First-principles data

Compound & Space group & System & measured & Method & Remark & Result \\
\hline
TiPdAl5 & P4/mmm & - & - & HSE06 & - & calculated bandgap 0.0 eV \\
cubic ordered Na$_{0.25}$Li$_{0.75}$Cl$_{0.75}$Br$_{0.25}$ & Pm-3m & - & - & BEEF-vdW & - & isotropic shear modulus μ (Hill approximation) 19.18 GPa; VRH-averaged elastic modulus E 47.10 GPa; elastic tensor component C$_{11}$ 52.18 GPa; elastic tensor component C$_{12}$ 17.19 GPa; elastic tensor component C$_{44}$ 20.39 GPa; highest Γ-point phonon frequency of the simulation cell 396.2 cm-1 \\
Al2PtPd & P4/mmm & on the lattice of Mg2PtPd & - & TM & - & electronic density of states near the Fermi level (within about 0.2 eV) 0.417 states/eV per atom; average Fermi velocity 6.661 10⁵ m/s \\
rhombohedral ordered Sc$_{0.5}$Ga$_{0.5}$N & R-3m & -2% [0001] uniaxial strain & - & HSE06 & - & calculated bandgap 2.6 eV \\
tetragonal RuNi$_{2}$Co & I4/mmm & - & - & r2SCAN & - & electronic density of states near the Fermi level (within about 0.4 eV) 1.599 states/eV per atom; highest Γ-point phonon frequency of the simulation cell 275.3 cm-1 \\
Cs2Rb2IBr3 & Cm & - & - & r2SCAN & - & highest Γ-point phonon frequency of the simulation cell 89.74 cm-1; mixing energy relative to CsRbBr$_{2}$ and CsRbI$_{2}$ in the P-6m2 structure 6.394 meV per atom \\
tetragonal SiAs (silicon arsenide) & I4mm & - & SiAs (C2/m): band gap 1.45 eV (powder, diffuse reflectance) & r2SCAN & - & calculated bandgap 0.0 eV \\
VMnIrNi & Pmmm & - & - & r2SCAN & doubtful & lattice parameter a 3.653 angstrom; b lattice parameter 3.672 angstrom; unit cell dimension c 3.808 angstrom; density ρ 11.60 g/cm3; mean distance to the closest neighbouring atom 2.590 angstrom; minimum first-shell distance around Ir 2.590 angstrom \\
NaBiTe2 & R-3m & - & - & TPSS & - & enthalpy of formation -0.6 eV atom⁻¹ \\
tetragonal Al$_{2}$Pd$_{2}$VTa & P-4m2 & - & - & r2SCAN & - & V/N 17 Å^3/atom \\
orthorhombic AlTa & Cmcm & - & - & PBEsol & - & V/N 16 Å^3/atom \\
RbKAuAs & P21/m & on the lattice of RbKAgAs & - & r2SCAN & without LO-TO splitting & ω$_{max}$(Γ) 203 cm-1 \\
monoclinic YInSc$_{2}$N$_{4}$ & P2/m & - & - & HSE06 & - & calculated minimum vertical band gap 1.868 eV \\
tetragonal Cu$_{2}$ScLaO$_{2}$Te$_{2}$ & P4mm & - & - & AM05+U & - & CBM effective mass 0.88 m_0 \\
tetragonal SnAlAgS$_{4}$ & I-4 & - & - & r2SCAN & - & static dielectric constant ε$_{0}$ 8 \\
tetragonal AlZn$_{2}$Mo & P4/mmm & - & - & LDA & doubtful: it includes the strain energy of another functional's geometry & enthalpy of formation -0.1 eV atom⁻¹ \\
tetragonal CuSrO$_{2}$ & - & - & - & LAK & - & V/N 14 Å^3/atom \\
triclinic SnGe$_{7}$Si$_{4}$ & P1 & - & - & HISS+SOC & - & calculated bandgap 1.0 eV \\
cubic CoSn$_{2}$ (cobalt distannide) & Fm-3m & - & - & HSE06 & without LO-TO splitting & ω$_{max}$(Γ) 195 cm-1 \\
IrPd2Zn & I4/mmm & - & - & PBEsol & - & direction-averaged ρλ 9.444 10⁻¹⁶ Ω m²; bulk resistivity × MFP, basal plane 7.919 10⁻¹⁶ Ω m²; (ρλ)_c 15.36 10⁻¹⁶ Ω m²; ν$_{VRH}$ 0.354; longitudinal sound velocity v$_{l}$ (polycrystalline) 4.774 km/s; aggregate shear-wave velocity V$_{S}$ 2.268 km/s \\
tetragonal Au$_{2}$V & I4/mmm & - & - & HSE06 & not the ground state & enthalpy of formation -0.3 eV atom⁻¹ \\
triclinic AuSeCl & P-1 & - & - & LDA & - & CBM effective mass 0.29 m_0 \\
MoBiAs & Cmc21 & - & - & PBEsol & - & enthalpy of formation 0.2 eV atom⁻¹ \\
monoclinic PbZrO$_{3}$ (lead zirconate) & P2$_{1}$/m & 16 GPa & - & BLYP & - & calculated minimum vertical band gap 2.191 eV \\